| crystal | symmetry | case | functional | remark | result | lab value |
|---|---|---|---|---|---|---|
| Ga2Al3N5 | I4/mmm | - | PBEsol | - | computed smallest direct gap 2.789 eV | Ga2Al3N5 (alloy, P63mc): band gap 5.0 eV (film, 10 K, band-edge photoluminescence peak) |
| monoclinic Cu2GeS3 | - | - | GW (G0W0@HSE06) | - | computed bandgap 0.93 eV | band gap 1.59 eV (exciton photoluminescence) |
| Mg2InN | R-3m | - | r2SCAN | - | electron-phonon resistivity at 300 K 30.5 uOhm cm | - |
| Rh2Ni2Mg3In | Fmmm | -1.5% biaxial strain in the (100) plane | PBEsol | - | cell volume per atom 14.3 Å³ per atom | - |
| CaSi2 | P4332 | - | PET-OMAD-S (machine-learned potential) | - | polycrystalline longitudinal sound velocity 5.711 km/s; isotropic aggregate VS 2.274 km/s; Debye temperature (elastic) 277.7 K | - |
| Cu2ZnI4 | I-42m | -1% [100] uniaxial strain | r2SCAN+D3(BJ)-ATM | - | cell volume per atom 30.5 Å³ per atom | - |
| BaScCuSe3 | Cmcm | - | PBEsol | - | hole effective mass (harmonic mean over directions) 0.379 m_0; GH 32.55 GPa; modulus of elasticity (Hill average) 81.89 GPa; ν_VRH 0.258; polycrystalline longitudinal sound velocity 4.154 km/s | - |
| ScRhZn2Cd2 | Imm2 | - | WC | doubtful: it includes the strain energy of another functional's geometry | ΔE_mix vs. F-43m ScRhZn4 and F-43m ScRhCd4 47.05 meV/atom | - |
| CaLa2Co2 | P2/m | - | r2SCAN | - | DOS near EF (about ±0.4 eV) 1.171 states/eV per atom; ω_max(Γ) of the simulation cell 213.7 cm⁻¹ | - |
| Hf2In2N | R-3m | pressure: 8 GPa | r2SCAN | - | DOS near EF (about ±0.2 eV) 0.347 states/eV per atom | - |
| full-Heusler HfRh2Al | - | - | PET-OMat-S (machine-learned potential) | - | E_form -1.01 eV atom⁻¹ | - |
| AgCuSc2S4 | I-42m | - | HSE06 | - | computed smallest direct gap 2.536 eV; hole effective mass (harmonic mean over directions) 1.272 m_0 | - |